Calculated properties

- Cd2Zn3S3Se2 (R3m): Hartree-Fock (remark: without LO-TO splitting) highest zone-center phonon frequency 331 cm-1
- Hg2Ag3 (C2/m): r2SCAN (remark: without LO-TO splitting) highest zone-center phonon frequency 119 cm-1
- Si9Sn (I-4, tetragonal), constrained to the GeSi9 lattice: r2SCAN lowest optical phonon at the zone centre (negative if imaginary) 130.1 cm⁻¹
- BaMgO6SrTe (Cm, monoclinic): r2SCAN (remark: doubtful) static dielectric constant 17.1
- In4S3Te (Pm, monoclinic): PET-MAD-S 1.6 (machine-learned potential) shear modulus (Hill average) 17.63 GPa, Young's modulus (Hill average) 43.43 GPa, highest zone-centre vibration of the computed cell 318.5 cm⁻¹, energy of mixing from InS and InTe in the Pnnm structure 31.54 meV/atom, Poisson's ratio (Hill average) 0.232, longitudinal speed of sound in a polycrystal 3.096 km/s
- AuCaMgSi2 (I-4m2, tetragonal): rev-vdW-DF2 (remark: without LO-TO splitting) highest zone-center phonon frequency 448 cm-1
- BGa3P4 (Amm2, orthorhombic): PET-OMat-S (machine-learned potential) formation energy -0.25 eV/atom
- Al2GaN3 (Imm2, orthorhombic), constrained to the ScAl2N3 lattice: PBEsol static dielectric constant 10.1
- AlB2-type BaGa2: r2SCAN resistivity times mean free path, ρλ (in the basal plane) 19.98 10⁻¹⁶ Ω m², resistivity times mean free path, ρλ (along c) 71.60 10⁻¹⁶ Ω m²
- CuMo (Pmma, orthorhombic): HSE12s computed band gap 0.00 eV
- Cl6CrW (R-3, rhombohedral): HSE06 (remark: not the ground state; doubtful: it includes the strain energy of another functional's geometry) formation energy -0.97 eV/atom
- Ca5MgSe6 (Cm, monoclinic): r2SCAN volume 33.6 Å³/atom
- Ge5SSe2Te2 (R3m, rhombohedral): r2SCAN lattice constant a 4.004 Å, lattice constant c 53.64 Å, density 5.406 g/cm³, mean distance to the nearest neighbour 2.681 Å, shortest distance from Te to its first shell of neighbours 2.768 Å, longest distance from Te to its first shell of neighbours 3.293 Å
- CdN2Si (R-3m, rhombohedral): rSCAN density of states within about 0.2 eV of the Fermi level 0.165 states/eV per atom, mean Fermi velocity 2.238 10⁵ m/s
- L12 NbRu3 (Pm-3m, cubic), -2.4% equibiaxial strain in (111), other strain components zero: HSE06 lowest optical phonon at the zone centre (negative if imaginary) 152.3 cm⁻¹
- NbTaV4 (F-43m, cubic): PBEsol (remark: without LO-TO splitting) highest zone-center phonon frequency 366 cm-1
- LaH2I (R-3m), +3% shear strain between [11-20] and [1-100]: PET-MAD-S 1.6+D3(BJ) (machine-learned potential) energy relative to the unstrained cell 2.075 meV/atom, shear stress 1.077 GPa
- CaLi2Rb2Se4Zn (C222, orthorhombic), +3.38% shear deformation between [010] and [001]: GLLB-SC computed band gap 4.19 eV
- Sr2MgAs2 (Cmc21): r2SCAN volume 28.9 Å³/atom
- rhombohedral Sb2Te3 (R-3m), +2.4% shear strain between [1-100] and [11-20]: vdW-DF2 (remark: without LO-TO splitting) highest zone-center phonon frequency 147 cm-1; vs lab value: unstrained Sb2Te3 (rhombohedral layered tetradymite type, R-3m): highest zone-centre phonon 165.3 cm⁻¹ (single crystal, 300 K, Raman spectroscopy)
- C3Si5 (I-42m, tetragonal): optB88-vdW volume 12.9 Å³/atom
- HgZnSeS (Cc): PBEsol volume 23.6 Å³/atom
- CdF2H2MgO2 (Pm, monoclinic): r2SCAN lowest optical phonon at the zone centre (negative if imaginary) 109.9 cm⁻¹, mean electronic relative permittivity 2.582, long-wavelength refractive index (mean over directions) 1.607
- orthorhombic calcium metagermanate perovskite: r²SCAN+D3(BJ) volume 10.3 Å³/atom; vs lab value: volume 10.32 Å³/atom (diffraction)
- MgSe2 (I4/mcm, tetragonal): HSE06 density 4.868 g/cm³, mean distance to the nearest neighbour 2.542 Å, lattice constant a 6.007 Å, lattice constant c 6.891 Å, mean distance from the Mg site to its 8 nearest neighbours 2.892 Å
- BBrMg2N2 (C2/c, monoclinic): HSE06+BSE refractive index at 589 nm with excitons 2.107
- TiO2 (titanium dioxide) (Fd-3m, cubic): PBEsol volume 24.1 Å³/atom; vs lab value: TiO2 (P42/mnm): volume 10.38 Å³/atom (diffraction)
- Ba4As2HBr (R-3m), +1.5% biaxial strain in the (0001) plane: r²SCAN+D4 static dielectric constant 15.2
- Au2CrO2 (P-3m1, trigonal), +0.5% isotropic strain within the (0001) plane: MS-PBEl (remark: doubtful: the k-mesh, or the interpolation on it, may be too coarse) net magnetic moment 0.54 μB/atom
- CuGe2MnY (I-4m2, tetragonal), +1.5% uniaxial deformation along [110]: r2SCAN volume 17.6 Å³/atom
- Hg2Be3S3Te2 (R3m): r²SCAN+D3(BJ)-ATM formation energy -0.46 eV/atom
- Si7Sn (R3, rhombohedral), +4.5% isotropic strain within the (0001) plane: r2SCAN volume 20.9 Å³/atom